Simulation summary

Within revTPSS, orthorhombic perovskite sodium trifluoromanganate is found to have a theoretical energy gap of 2.34 eV.
weissbergite (TlSbS2) [P-1] (on the r2SCAN+rVV10 structure) was studied in mTASK, where its theoretical energy gap equals 2.33 eV. Measurements on TlSbS2 (P-1) find a band gap of 1.54 eV (300 K, indirect, electroabsorption).
zinc blende copper monofluoride was studied in PBE0, where its theoretical energy gap equals 1.23 eV.
Within HSE06 hybrid DFT, NaYTe$_{4}$O$_{10}$ [P4$_{2}$/nbc, no. 133] (on the r2SCAN structure) is found to have a theoretical energy gap of 4.49 eV.
Within r2SCAN0, Pb$_{3}$BiV$_{3}$O$_{12}$ [Cc, no. 9] is found to have a theoretical energy gap of 4.80 eV.
Within CAM-B3LYP, chalcopyrite silver aluminum diselenide (on the r2SCAN structure) is found to have a theoretical energy gap of 4.94 eV. As measured, it has a band gap of 2.55 eV.
Ba2InSbSe5 [Cmc21] (on the r2SCAN+rVV10 structure) was studied in G0W0 from PBE, where its theoretical energy gap equals 1.59 eV. Measurements on it find a band gap of 1.92 eV (powder).
Within r2SCANh, HoNiSb [F-43m] (remark: 4f levels left out) is found to have a theoretical energy gap of 0.68 eV. Experiment gives it a band gap of 0.15 eV (thermal activation gap).
RbAg$_{2}$SbS$_{4}$ [P3$_{2}$21, no. 154] (on the r2SCAN+rVV10 structure) was studied in TASK, where its theoretical energy gap equals 1.57 eV.
Within HSE06+D3, thenardite-type silver(I) sulfate is found to have a theoretical energy gap of 3.16 eV. Experimentally, it has a band gap of 3.86 eV (orthorhombic, powder, 300 K, UV-vis-NIR diffuse reflectance).
Sm2O3 [C2/m] (on the r2SCAN structure) was studied in G0W0 from HSE06 (remark: 4f levels left out), where its theoretical energy gap equals 6.27 eV. Experiment gives Sm2O3 (B-form, C2/m) an optical gap of 5.04 eV (film, 298 K, UV absorption edge).
Within revPBE, chalcopyrite TlCuSe$_{2}$ is found to have a theoretical energy gap of 0.00 eV.
Within r2SCAN+D4, Li$_{2}$TiGeO$_{5}$ [P4/nmm, no. 129] is found to have a theoretical energy gap of 4.13 eV.
CsTmZnTe$_{3}$ [Cmcm, no. 63] was studied in r2SCANh (remark: 4f levels left out), where its theoretical energy gap equals 2.28 eV.
Within BEEF-vdW, tetragonal CsAuI$_{3}$ perovskite [I4/mmm, no. 139] is found to have a theoretical energy gap of 0.80 eV. Experiment gives it an optical gap of 1.31 eV (distorted perovskite, optical reflectivity).
Within PBE0, BaCu2GeS4 [P3121] (on the r2SCAN structure) is found to have a theoretical energy gap of 3.06 eV. Experimentally, BaCu2GeS4 (P3121) has a band gap of 2.49 eV (UV-vis diffuse reflectance).
vacancy-ordered double perovskite rubidium hexabromotellurate(IV) [Fm$\bar{3}$m, no. 225] was studied in HSE06 hybrid DFT, where its theoretical energy gap equals 2.67 eV. In the lab, it shows a band gap of 2.19 eV (experimental optical value tabulated in a review).
B20 iron monogermanide [P2$_{1}$3, no. 198] was studied in r2SCAN0, where its theoretical energy gap equals 0.00 eV. Measurements on FeGe (P213) find a band gap of 0 eV (a metal, no gap).
orthorhombic barium dibromide [Pnma, no. 62] was studied in SCAN, where its theoretical energy gap equals 4.79 eV.
Within PBE0, cubic perovskite TlMnCl3 [Pm-3m] is found to have a theoretical energy gap of 5.73 eV.
Within an optimally tuned hybrid with spin-orbit coupling, lorandite (TlAsS$_{2}$) (on the r2SCAN+rVV10 structure) is found to have a theoretical energy gap of 2.27 eV. In experiments on it, the band gap is 2.25 eV (lorandite, single crystal, polarized optical spectroscopy).
NaCl-type lithium hydride (on the r2SCAN structure) was studied in G0W0 from r2SCAN, where its theoretical energy gap equals 5.46 eV.
Within PBE0, dodecacalcium hepta-aluminate (Ca$_{12}$Al$_{14}$O$_{33}$) [I$\bar{4}$, no. 82] (on the r2SCAN structure) is found to have a theoretical energy gap of 3.91 eV. When Ca12Al14O33 (C12A7, I-43d) is measured, the band gap is 7.0 eV.
Within B3LYP, K2Si2O5 [Cc] (remark: it relaxed far from the starting structure) is found to have a theoretical energy gap of 6.26 eV.
KCu$_{4}$AsS$_{4}$ [P2$_{1}$, no. 4] was studied in DFT (PBEsol), where its theoretical energy gap equals 1.08 eV.
cubic cerium(IV) oxide (on the r2SCAN structure) was studied in HISS, where its theoretical energy gap equals 4.16 eV. Experiment gives it a band gap of 3.2 eV (bulk).
indium trihydroxide (In(OH)$_{3}$) [R$\bar{3}$, no. 148] (on the r2SCAN structure) was studied in HSE06 with spin-orbit coupling, where its theoretical energy gap equals 4.63 eV. In the lab, In(OH)3 (Im-3) shows a band gap of 5.15 eV.
Pb5S2I6 [C2/m] (on the r2SCAN+rVV10 structure) was studied in HSE06 with spin-orbit coupling, where its theoretical energy gap equals 1.93 eV. Experimentally, Pb5S2I6 (C2/m) has an optical gap of 2.0 eV (approximate value, reflection spectra).
Within G0W0 from r2SCAN, plus r2SCAN's shift by spin-orbit coupling, CsCl-type CsAu [Pm-3m] (on the r2SCAN structure) is found to have a theoretical energy gap of 2.39 eV. Experiment gives CsAu (Pm-3m) an optical gap of 2.6 eV (optical absorption).
Na$_{2}$CdSnS$_{4}$ [C2, no. 5] was studied in HSE06+D3, where its theoretical energy gap equals 3.08 eV.
Li$_{2}$CdGeS$_{4}$ [Pmn2$_{1}$, no. 31] (on the r2SCAN structure) was studied in r2SCANh, where its theoretical energy gap equals 3.46 eV. Experiment gives Li2CdGeS4 (Pmn21) a band gap of 3.15 eV.
hexagonal yttrium monoaluminate (on the r2SCAN structure) was studied in r2SCANh, where its theoretical energy gap equals 5.21 eV.